Within GGA-PBEsol, La4RhLi2In [R-3m] is found to have a calculated band gap of 0.0 eV.
Within HSE06+D3(BJ), S [Pnnm] ((010) biaxial strain, ε = +2.4%) is found to have a calculated band gap of 3.2 eV. In experiments on unstrained S (orthorhombic, Fddd), the band gap is 2.6 eV.
Within rev-vdW-DF2, NbV2Se4Te2 [P3m1] (with the lattice vectors of NbMo2Se4Te2) is found to have a calculated band gap of 0.0 eV.
TlGaF6 [R-3] was studied in WC, where its calculated band gap equals 2.8 eV.
Within rev-vdW-DF2, 1T-TiSe2 [P-3m1] (uniaxial strain ε = +1.5% along [1-100]) is found to have a calculated band gap of 0.0 eV. Measurements on unstrained TiSe2 (1T, normal state (1x1x1), P-3m1) find a band gap of 0.08 eV (300 K, ARPES).
Within r2SCAN+D3(BJ), Zr2IClBr4 [Cm] is found to have a calculated band gap of 0.3 eV.
Within HSE03+SOC, PtAgCu2Al6 [P3m1] is found to have a calculated band gap of 0.0 eV.
Within PBEsol+DMFT, NbP [Pnma] is found to have a calculated band gap of 0.0 eV. Measurements on NbP (I41md) find a band gap of 0 eV (a metal, no gap).
HfZrTi2O8 [Cm] was studied in r²SCAN, where its calculated band gap equals 3.1 eV.
IBrCl2 [P-1] was studied in r2SCAN+D3(BJ), where its calculated band gap equals 1.6 eV.
Within AM05, CsHgTlCl6 [P312] (uniaxial strain ε = +1% along [11-20]) is found to have a calculated band gap of 2.2 eV.
Within HSE, Nb2Ti3Si4 [P21/c] is found to have a calculated band gap of 0.0 eV.
Within HLE17, RbRuS2 [C2/c] (at 1.5 GPa) is found to have a calculated band gap of 0.0 eV.
Within HSE, CoPd2 [I4/mmm] is found to have a calculated band gap of 0.0 eV.
Within HSE, SiN2 [Pa-3] (-1.2% uniaxial strain along [001]) is found to have a calculated band gap of 6.9 eV.
Within B1WC, La6MoO12 [R-3] is found to have a calculated band gap of 3.9 eV.
Within GGA-PBEsol, Nb2TiN3 [Immm] ((100) biaxial strain, ε = +3%) is found to have a calculated band gap of 0.0 eV.
C5FeSe5 [C2/c] ((100)-plane biaxial strain: +2%, cell clamped out of plane) was studied in HSE, where its calculated band gap equals 2.3 eV.
Within GGA-PBEsol, Ag2CoSnS4 [I-4] (remark: doubtful: the gap is so narrow that the bands may be crossed or inverted) is found to have a calculated band gap of 0.1 eV.
MnCr2SnSe6 [R3] (on the lattice of MnCr2GeSe6) was studied in HSE, where its calculated band gap equals 0.7 eV.
Within HSE, HfPt2Se5Te [P3m1] ((0001) biaxial strain, ε = -1.5%) is found to have a calculated band gap of 0.0 eV.
ZrSiC2 [P3m1] ((0001) biaxial strain, ε = -0.75%) was studied in GGA-PBEsol, where its calculated band gap equals 0.2 eV.
Within GGA-PBEsol, ZrTeSe [P1] is found to have a calculated band gap of 0.0 eV.
PtHgF6 [R-3] was studied in DD-RSH-CAM, where its calculated band gap equals 6.1 eV.